Calculated properties

- CdMgSe2 in Amm2, #38: WC volume 28.2 Å³ per atom
- Bi7SbSe12 in Pm, #6, at the lattice parameters of Bi7SbS12: PBEsol+D3 hole mass (harmonic mean over directions) 0.562 m_e
- Ga3AgPtPd3La2 in Cm, #8, -1% biaxial strain parallel to (001): DFT-PBEsol longest distance from Pt to its first shell of neighbours 3.048 Å, strain normal to the (001) plane 1.460 %
- TiNb2Pt4Al in R-3m: DFT-PBEsol (remark: doubtful: the cell is unstable against strain in DFT) elastic constant C11 301.8 GPa, elastic constant C12 238.2 GPa, elastic constant C13 121.7 GPa, elastic constant C33 351.1 GPa, elastic constant C44 28.46 GPa
- AlCu2Sr2 in R-3m, #166, -2.4% biaxial strain parallel to (0001): DFT-r2SCAN volume 27.9 Å³ per atom
- NbTi5C2As2 in Amm2, #38: DFT-PBEsol energy of formation -0.96 eV per atom
- CdLiPS4 in I-4, #82: TPSS hole mass (harmonic mean over directions) 1.089 m_e
- In6Co in P4/mmm, #123, under uniaxial strain of +2% in the [100] direction, other dimensions fixed: DFT-HSE06 computed band gap 0.00 eV
- PtIr2Zr in P4/mmm, #123: DFT-PBEsol elastic constant C13 209.7 GPa, elastic constant C33 437.2 GPa, elastic constant C44 204.3 GPa, Poisson's ratio (Hill average) 0.256, longitudinal speed of sound in a polycrystal 5.300 km/s, transverse speed of sound in a polycrystal 3.037 km/s
- NiZr4Si4 in C2/m, #12: AM05 density of states within about 0.2 eV of the Fermi level 0.559 states/eV per atom
- ZnPtCu3 in C2/c, #15: DFT-r2SCAN energy of formation -0.20 eV per atom
- NiPtCo5Fe5 in Imm2, #44, +1% biaxial strain parallel to (001): GAM density of states within about 0.4 eV of the Fermi level 0.696 states/eV per atom, spin polarisation near the Fermi level -63.21 %, largest spin moment on one atom 3.075 μB
- AlNa2H5 in P4/mmm, #123, +3.6% biaxial strain in (110), no Poisson relaxation: DFT-HSE06 mean electron mass 0.44 electron masses
- Mo2HfSe2Te4 in P3m1, #156: PET-OMat-S (machine-learned potential) (remark: doubtful: it includes the strain energy of another functional's geometry) energy of formation -0.56 eV per atom
- Pt5Fe in C2/m, #12, +2% biaxial strain in (100), no Poisson relaxation: DFT-PBEsol (remark: doubtful) energy relative to the unstrained cell 19.68 meV/atom
- CdHgMg2Se4 in P3, #143: PBE0 computed band gap 2.34 eV
- Sn2Te3 in R-3m, +3.6% biaxial strain in the (0001) plane: DFT (LDA) volume 30.8 Å³ per atom
- HfO2 in P42/nmc, #137: DFT-HSE06 volume 11.1 Å³ per atom [experiment: HfO2 (P21/c): volume = 11.53 Å³/atom (diffraction)]
- ZnPbS2O8 in P-3, #147: DFT-PBEsol elastic constant C13 36.65 GPa, elastic constant C33 92.56 GPa, elastic constant C44 28.85 GPa, Poisson's ratio (Hill average) 0.246, longitudinal speed of sound in a polycrystal 4.083 km/s, transverse speed of sound in a polycrystal 2.371 km/s
- Hf2TaPtS8 in P3m1: vdW-DF-C09 energy of formation -1.45 eV per atom
- Ni3Ir2CoGeSi5 in Pmm2, #25: DFT-r2SCAN volume 12.3 Å³ per atom
- YPd2Sb in P63/mmc: PET-OMat-S (machine-learned potential) lowest optical phonon at the zone centre (negative if imaginary) 61.69 cm⁻¹
- ilmenite-type SnZnO3 in R-3, #148, [0001] axis strained uniaxially by -0.5%: DFT-PBEsol hole mass (harmonic mean over directions) 2.587 m_e, energy relative to the unstrained cell 0.195 meV/atom, uniaxial stress, positive in tension -0.842 GPa
- CuPdPtRu in F-43m, #216, at the lattice parameters of FePtPdCu: HSE12s computed band gap 0.00 eV